Calculated properties

crystal; space group; system; method; result; observed
LuLaGeI2; -; freestanding sheet, two layers, parallel, I over I; PBE+D3(BJ); "unit-cell edge length a 4.273 Å; mean nearest-neighbour distance 3.025 Å; thickness excluding van der Waals radii 18.49 Å; center-to-center interlayer distance 11.26 Å"; -
BiSbSe2Te; -; freestanding sheet, two layers, parallel, Se over Se; HSEsol; calculated minimum direct band gap 1.309 eV; -
B1 PbS; -; -; PBE; cell volume per atom 27.1 Å³ per atom; volume = 25.98 Å³/atom (200 K, diffraction)
HfSeS; P3m1; 1 + 1 superlattice; PET-OMAD-S+D3(BJ) (machine-learned potential); cell volume per atom 21.4 Å³ per atom; -